First-principles data

anatase TiO2 (I41/amd)
functional: HSE06
calculated E_gap: 3.71 eV
expt.: band gap 3.27 eV (anatase, powder, UV-Vis diffuse reflectance)

Tl2HgSnTe4 (I-42m)
functional: r2SCAN+rVV10
rigidity modulus: 15 GPa
tensile modulus: 37 GPa

rocksalt tantalum monocarbide(100) (Fm-3m)
functional: the study of adsorption in HSE06+D4 (starting from r2SCAN's structures)
energy change on hydrogen adsorption using the HSE06 hybrid functional with Grimme's D4 dispersion: 0.00 eV

Ti8O13 (R-3), ion: Cu, by: interstitial, directions: 1
functional: a search for hops corrected in HSE06 (with a learned potential, which alone relaxed some or all structures)
lowest barrier to long-range interstitial Cu migration with the HSE06 hybrid functional: 0.83 eV

Bi2O7Si2 (C2/m), Zn interstitial (Zn_i)
functional: r2SCAN, against HSE06's band edges
donor level below the CBM: 1.29 eV
distance of the deepest charge transition level from the closer band edge: 1.29 eV

PrGd7Ga8O24 (Cm)
functional: HSE06
remark: 4f levels left out
calculated E_gap: 5.66 eV

In3S6Sc (I41/amd)
functional: r2SCAN+rVV10
bulk modulus B: 60 GPa

ErAsTe (Pnma)
functional: r2SCAN+rVV10
mass density: 8.41 g cm⁻³
formation energy with respect to competing phases: -42 meV atom⁻¹